## cubic perovskite PbSnO3 (Pm-3m), at 9 GPa
SevenNet-l3i5 (machine-learned potential) results
atomic volume: 13 A^3/atom
observed: PbSnO3 (Fd-3m) at ambient pressure: volume = 15.39 Å³/atom (diffraction)

## rhombohedral Zr2Hf3CN4 (R3m), +2% biaxial strain in the (10-10) plane
MACE-MPA-0 (machine-learned potential) results
atomic volume: 12 A^3/atom

## rhombohedral CrIn6O12 (R-3)
SCAN results
atomic volume: 12 A^3/atom

## orthorhombic MnVZr (Imma), +0.75% uniaxial strain along [010]
GGA-PBE results
atomic volume: 15 A^3/atom

## CoNiSi (F-43m)
r²SCAN results
remark: doubtful
atomic volume: 13 A^3/atom

## monoclinic SnHfZn2N4 (Pc), at 8 GPa
PET-OMat-S (machine-learned potential) results
atomic volume: 13 A^3/atom

## orthorhombic SiC3 (Imm2), +2% uniaxial strain along [100]
GGA-PBEsol results
atomic volume: 8 A^3/atom

## rhombohedral HfTi3CP3 (R3m), -4.5% uniaxial strain along [0001]
PET-OMat-S (machine-learned potential) results
atomic volume: 14 A^3/atom

## Sc3GaO6 (R3)
PET-MAD-S 1.6 (machine-learned potential) results
atomic volume: 11 A^3/atom

## orthorhombic CdCsI2Br (Pmmm)
LDA results
atomic volume: 36 A^3/atom

## hexagonal BiTeI (bismuth telluroiodide) (P63mc)
PET-MAD-S 1.6+D3(BJ) (machine-learned potential) results
atomic volume: 38 A^3/atom

## tetragonal BaSe2 (barium diselenide) (I4/mmm)
MACE-MPA-0+D3(BJ) (machine-learned potential) results
atomic volume: 34 A^3/atom
observed: BaSe2 (C2/c): volume = 33.10 Å³/atom (diffraction)